* LuBrI₂ [P2₁/m], ε_biax = +0.75% in the (010) plane: HSE06+D3(BJ) calculated smallest direct gap 3.393 eV, energy relative to the unstrained structure 0.318 meV/atom, average in-plane stress (σ_xx + σ_yy)/2 (tensile > 0) 0.198 GPa
* HfZrO4 [Pc], -1% biaxial strain in the (001) plane: MN15-L calculated energy band gap 4.79 eV
* NbKTe₂ [P-6m2]: PET-OMat-S (machine-learned potential) stiffness matrix element C44 22.85 GPa, polycrystalline Poisson's ratio ν (Hill average) 0.274, longitudinal sound velocity v_l (polycrystalline) 3.724 km s⁻¹, polycrystalline transverse sound velocity 2.079 km s⁻¹, θ_D from the mean sound velocity 224.5 K
* zinc-blende AlAs [F-43m]: GFN1-xTB (tight binding) mean atomic volume 21.7 Å3/atom [measured: volume 22.67 Å³/atom (diffraction)]